First-principles data

| Formula | Symmetry | System | expt. | Theory | Remark | Volume [Å³ per atom] |
|---|---|---|---|---|---|---|
| monoclinic K2SnBr6 | - | - | - | PET-OMAD-S (machine-learned potential) | - | 33 |
| A15 Mo3Ga | Pm-3n, no. 223 | pressure: 3 GPa | Mo3Ga (Pm-3n) at ambient pressure: volume 15.06 Å³/atom (40 K, diffraction) | DFT (PBE) | - | 15 |
| θ-TaN | P-6m2, no. 187 | uniaxially strained by +3.6% along [0001] | unstrained TaN (P-6m2): volume 10.78 Å³/atom (diffraction) | DFT (r2SCAN) | - | 11 |
| MoAg | Cmmm, no. 65 | -2% (100) biaxial strain | - | MACE-MPA-0 (machine-learned potential) | - | 16 |
| GaAl4P5 | R3m | +3% biaxial strain in the (0001) plane | - | GFN1-xTB (tight binding) | - | 23 |
| In2Ga2AsSb3 | Cm, no. 8 | +1.5% (001) biaxial strain | - | DFT (PBEsol) | - | 30 |
| NbWMo2S8 | Imm2 | -0.5% biaxial strain in the (010) plane | - | vdW-DF | - | 20 |
| HgMg4S3Se2 | R3m, no. 160 | - | - | DFT (PBEsol) | - | 24 |
| YTaO4 | Cmmm, no. 65 | - | YTaO4 (P2/c): volume 12.25 Å³/atom (diffraction) | WC | - | 13 |
| CaPbTi2O6 | P4/mmm, no. 123 | - | - | DFT (PBE) | - | 12 |
| B8P3As2Sb3 | P3m1, no. 156 | - | - | DFT (PBE) | - | 15 |
| MgO | - | - | volume 9.34 Å³/atom (diffraction) | DFT-LDA | - | 9 |
| MnZnSe2 | P-3m1 | - | - | DFT (PBEsol) | - | 19 |
| SnSiGe2 | P3m1, no. 156 | uniaxially strained by -1.5% along [1-100] | - | MACE-MPA-0 (machine-learned potential) | - | 25 |
| Mg3Zn5O8 | P3m1 | P3m1 order with 38% unlike pairs | - | MACE-MPA-0 (machine-learned potential) | - | 12 |
| KScFe2O4 | P4/mmm, no. 123 | - | - | DFT (PBE) | - | 13 |
| Ag2S | Cmcm, no. 63 | uniaxially strained by +3% along [100] | unstrained Ag2S (P21/c): volume 18.95 Å³/atom (diffraction) | MACE-MPA-0+D3(BJ) (machine-learned potential) | doubtful: it relaxed to a cell whose proportions differ from the given one's by over 8% | 19 |
| In3Ga2AlP6 | Cm, no. 8 | - | - | DFT (r2SCAN) | - | 23 |
| Hg4SSeTe2 | P3m1, no. 156 | uniaxially strained by +1.6% along [0001] | - | DFT (PBE) | - | 33 |
| Mn5FeSn2 | Amm2 | at 15 GPa | - | DFT (PBEsol) | - | 12 |
| In2SeS | P63mc | at 2 GPa | - | PBE+D3(BJ) | - | 26 |
| double perovskite LiSr2ReO6 | Fm-3m, no. 225 | uniaxially strained by +3% along [111] | - | PET-MAD-S 1.6 (machine-learned potential) | - | 12 |
| CsCl-type LiAg | Pm-3m, no. 221 | - | volume 15.90 Å³/atom (diffraction) | AM05 | - | 15 |
| WMo2VS8 | P3m1, no. 156 | -1.5% (0001) biaxial strain | - | PBE+D3(BJ) | - | 17 |
| alpha-quartz SiO2 | - | - | volume 12.57 Å³/atom (diffraction) | PBE+D3 | - | 13 |
| GeSiO4 | I-4, no. 82 | +2.25% (001) biaxial strain | - | DFT (PBE) | - | 16 |
| orthorhombic PdGe | - | uniaxially strained by +0.5% along [100] | unstrained PdGe (Pnma): volume 15.75 Å³/atom (diffraction) | DFT (PBE) | - | 17 |
| L12 LaSn3 | Pm-3m, no. 221 | - | volume 27.17 Å³/atom (diffraction) | DFT (r2SCAN) | - | 28 |
| Fe2PtPd3Ni2 | Amm2, no. 38 | - | - | DFT (PBEsol) | - | 13 |
| Ge3Si3N8 | P31c | +3% biaxial strain in the (0001) plane | - | DFT (r2SCAN) | - | 12 |
| rock-salt MnO | Fm-3m, no. 225 | - | volume 10.99 Å³/atom (diffraction) | rigid-ion Morse (force field) | not the ground state | 11 |
| TiOSe | F-43m, no. 216 | - | - | rSCAN | - | 15 |